First-principles data

alpha-germanium telluride (R3m), 4 GPa by DFT (r2SCAN) -> lattice constant a 4.112 Å, lattice parameter c 10.39 Å, mass density 6.559 g/cm3, average nearest-neighbor distance 2.793 Å, shortest Ge nearest-neighbour distance 2.793 Å, d_max from Ge to its first coordination shell 3.098 Å; vs measured: GeTe (rhombohedral distorted rocksalt, R3m) at ambient pressure: a = 4.165, c = 10.67 Å (309 K, hexagonal setting, neutron powder diffraction); GeTe (rhombohedral, low-temperature, R3m) at ambient pressure: density 6.2 g/cm³ (experimental density)
pyrite-type MgSe2 by HSE06@PBE -> calculated VBM–CBM gap 2.58 eV
O3-NaScO2 (R-3m), (0001) in-plane biaxial strain of +1% by PET-OMat-S (machine-learned potential) -> volume per atom 12.2 Å^3/atom; vs measured: unstrained NaScO2 (R-3m): volume 11.77 Å³/atom (diffraction)
Nb2CSn (P63/mmc), using the Nb2CAs cell parameters by DFT (PBEsol) -> ρ(300 K) 15.1 uOhm cm; vs measured: unstrained Nb2CSn (P63/mmc): resistivity 58 μΩ cm (300 K)
CsK2P (Fm-3m) by MS2 -> volume per atom 33.4 Å^3/atom
chalcopyrite AgGaS2 (I-42d) by DFT (PBE) -> average electron effective mass 0.13 mₑ
Ni2In-type magnesium stannide by PET-OMAD-S (machine-learned potential) -> volume per atom 22.4 Å^3/atom; vs measured: Mg2Sn (Fm-3m): volume 25.73 Å³/atom (diffraction)
Li2ZrN2 (P-3m1), +1.6% biaxial strain in the (0001) plane, other dimensions held by HSE06@PBE -> calculated minimum vertical band gap 3.814 eV
CsCl-type MgPd (Pm-3m), +2% biaxial strain in the (001) plane, other dimensions held by DFT (r2SCAN) -> calculated VBM–CBM gap 0.00 eV
copper by DFT (PBEsol) -> volume per atom 11.3 Å^3/atom; vs measured: volume 11.83 Å³/atom (diffraction)
Ca2ZnP2 (I4/mmm) by DFT (r2SCAN) -> mass density 2.654 g/cm3, average nearest-neighbor distance 2.467 Å, lattice constant a 4.161 Å, lattice parameter c 15.00 Å, average distance from the P site to its first coordination shell 2.185 Å
hcp La (P63/mmc), -2.25% biaxial strain in the (10-10) plane by DFT (r2SCAN) -> volume per atom 36.8 Å^3/atom; vs measured: unstrained La (Fm-3m): volume 37.30 Å³/atom (diffraction)
C54 titanium disilicide (Fddd) by DFT (PBEsol) -> lattice constant a 4.762 Å, length of lattice vector b 8.182 Å, lattice parameter c 8.496 Å, mass density 4.175 g/cm3, average nearest-neighbor distance 2.523 Å; vs measured: a = 4.8, b = 8.27, c = 8.55 Å (quoted from Rosenkranz and Frommeyer, on the paper's own axes), density 4.13 g/cm³ (pycnometry)
beta-Li3N (P63/mmc), -1.5% uniaxial strain along [1-100] by DFT (PBEsol) -> calculated VBM–CBM gap 1.16 eV; vs measured: unstrained Li3N (hexagonal alpha-Li3N, P6/mmm): band gap 2.18 eV (single crystal, optical measurement)
δ′-LiAl3 (Pm-3m) by DFT (PBE) -> DOS near E_F (about ±0.4 eV) 0.327 states/eV per atom, isotropic shear modulus μ (Hill approximation) 37.81 GPa, modulus of elasticity (Hill average) 94.87 GPa, single-crystal elastic constant C11 127.1 GPa, single-crystal elastic constant C12 33.11 GPa, single-crystal elastic constant C44 32.68 GPa
TiMo2 (I4/mmm) by PET-MAD-S 1.6 (machine-learned potential) (remark: without LO-TO splitting) -> maximum zone-center phonon frequency (no LO-TO splitting) 262 cm^-1
CuRhO2 (R-3m), using the CuAlO2 cell parameters by DFT (PBEsol) -> average nearest-neighbor distance 1.805 Å, mean bond length between the Rh site and its 6 nearest neighbours 1.962 Å
CdP2O6 (P-31m), on the lattice of CdAs2O6 by DFT (r2SCAN) -> average electron effective mass 0.29 mₑ
HfPd2Ga (Fm-3m) by DFT (PBEsol) (remark: without LO-TO splitting) -> maximum zone-center phonon frequency (no LO-TO splitting) 152 cm^-1
sinoite (disilicon dinitride oxide), 1.5 GPa by DFT (PBEsol) (remark: without LO-TO splitting) -> maximum zone-center phonon frequency (no LO-TO splitting) 1064 cm^-1
cubic perovskite cesium calcium bromide (Pm-3m) by DFT (PBEsol) -> mass density 3.808 g/cm3, average nearest-neighbor distance 3.057 Å, lattice constant a 5.646 Å, mean bond length between the Ca site and its 6 nearest neighbours 2.823 Å; vs measured: a = 5.69 Å; CsCaBr3 (Pm-3m): density 3.72 g/cm³ (Eu2+-doped)
zinc oxide, uniaxial strain ∥ [0001]: +2.25%, transverse dimensions constant by Tersoff (force field) -> frequency of the lowest Γ-point optical mode (negative values denote imaginary frequencies) 64.06 cm^-1
HfWCN (P3m1) by DFT (PBE) -> DOS near E_F (about ±0.2 eV) 0.377 states/eV per atom, mean magnitude of the group velocity on the Fermi surface 3.565 10⁵ m/s
ordered Mg0.5Zn0.5O (P-6m2), (0001) in-plane biaxial strain of +1% by GW (G0W0@PBE) -> calculated VBM–CBM gap 2.94 eV; vs measured: Mg0.5Zn0.5O (alloy): band gap 4.5 eV (film)